First-principles data

| Compound | Symmetry | Case | Theory | Remark | Result | experimental value |
|---|---|---|---|---|---|---|
| InGa5N6 | Cm | -2% biaxial strain in the (001) plane | PBE | - | calculated smallest direct gap 1.153 eV | - |
| orthorhombic Fe3CoPt4Ni4 intermetallic | #25 | uniaxially strained by +2% along [100] | TPSS | - | density of states within about 0.4 eV of the Fermi level 0.866 states/eV per atom; spin polarisation near the Fermi level -52.68 %; largest spin moment on one atom 3.125 μB | - |
| zincblende GaN | #216 | - | vdW-DF-cx | - | calculated band gap 1.65 eV | band gap 3.23 eV (zincblende, 298 K) |
| orthorhombic MgCd2SnO4 (magnesium cadmium tin oxide) | #38 | - | MACE-MPA-0+D3(BJ) (machine-learned potential) | doubtful: it relaxed to a cell whose proportions differ from the given one's by over 8% | shear modulus (Hill average) 18.97 GPa; Young's modulus (Hill average) 52.52 GPa; Poisson's ratio (Hill average) 0.385; longitudinal speed of sound in a polycrystal 4.058 km/s; transverse speed of sound in a polycrystal 1.757 km/s; elastic Debye temperature 241.8 K | - |
| V5B2Si | I4/mcm | +2% uniaxial strain along [110] | PBE | - | density of states within about 0.4 eV of the Fermi level 0.466 states/eV per atom; energy relative to the unstrained cell 5.420 meV/atom; uniaxial stress, positive in tension 7.605 GPa | - |
| trigonal LiAgSn2 intermetallic | #164 | - | PBEsol | - | volume 22.8 Å³/atom | - |
| rhombohedral MgCd3Hg3Te7 (magnesium cadmium mercury telluride) | #160 | - | PBEsol | - | lattice constant a 4.601 Å; lattice constant c 78.50 Å; density 6.427 g/cm³; mean distance to the nearest neighbour 2.810 Å; shortest distance from Hg to its first shell of neighbours 2.817 Å; longest distance from Hg to its first shell of neighbours 2.830 Å | - |
| AlTaO4 | P-4m2 | at 12 GPa | r2SCAN | - | calculated band gap 3.55 eV | - |
| trigonal In3GaSe4 (indium gallium selenide) | #156 | uniaxially strained by +1% along [0001] | LDA | - | hole mass (harmonic mean over directions) 0.115 m_e; energy relative to the unstrained cell 0.267 meV/atom; uniaxial stress, positive in tension 0.302 GPa | - |
| rhombohedral Hf3Si3N8 | #146 | - | PET-OMat-S (machine-learned potential) | - | volume 11.9 Å³/atom | - |
| LiTlSn2As4 | I-4 | at 3 GPa | GLLB-SC | - | hole mass (harmonic mean over directions) 0.090 m_e | - |
| MgS | P63mc | - | WC | without LO-TO splitting | highest zone-center phonon 396 cm-1 | MgS (Fm-3m): highest zone-centre phonon 240 cm⁻¹ (infrared spectroscopy) |